DFT results

| Compound | Space group | System | Theory | Result | experiment |
|---|---|---|---|---|---|
| ordered W₀.₂₅Mo₀.₇₅Se₂ | P-6m2 | keeping the WMo₃S₈ lattice | rev-vdW-DF2 | mean distance to the nearest neighbour 2.505 Å; mean distance from the Se site to its 3 nearest neighbours 2.505 Å | - |
| MnNi7O12 | Im-3 | - | PBE+U | volume 9.6 Å³ per atom | - |
| SnHfSi₂O₈ | I-4m2 | - | PBE0@PBE | theoretical band gap 5.15 eV | - |
| BaSrHfSnO6 | P4/nmm | - | PBEsol | formation energy -2.90 eV per atom | - |
| alpha-tungstic oxide | P4/nmm | (001) in-plane biaxial strain of +1.5% | GW (G0W0@PBE) | theoretical band gap 1.01 eV | WO3 (P21/c): band gap = 2.8 eV (n-type) |
| In₄Cu₃Ni₅ | P3m1 | +2% strain along [0001], no Poisson relaxation | PBEsol | mean distance to the nearest neighbour 2.580 Å; shortest distance from Ni to its first shell of neighbours 2.554 Å; longest distance from Ni to its first shell of neighbours 3.104 Å | - |
| TaWMoRu | F-43m | +2% biaxial strain in the (001) plane | MACE-MPA-0 (machine-learned potential) | energy relative to the unstrained cell 15.45 meV/atom; mean in-plane stress, positive in tension 7.734 GPa | - |
| SbNbN2Cl2 | R3m | +6.75% shear strain between [1-100] and [0001] | PBE+D3(BJ) | energy relative to the unstrained cell 3.058 meV/atom; shear stress 0.879 GPa | - |
| AlGa₂In₂As₅ | R3m | ε_[1-100] = -1%, uniaxial | PBE | lattice constant a 4.159 Å; lattice constant c 51.50 Å; density 4.944 g/cm³; mean distance to the nearest neighbour 2.519 Å; shortest distance from As to its first shell of neighbours 2.471 Å; longest distance from As to its first shell of neighbours 2.671 Å | - |
| TiBaCO | P3m1 | - | HSE06 | theoretical smallest direct gap 1.926 eV | - |
| ordered Ga₀.₇₅Al₀.₂₅As | Cm | (001) in-plane biaxial strain of -1% | PBEsol | energy relative to the unstrained cell 1.896 meV/atom; mean in-plane stress, positive in tension -1.353 GPa | - |
| rock-salt VC | Fm-3m | - | SCAN | volume 8.9 Å³ per atom | volume = 9.14 Å³/atom (diffraction) |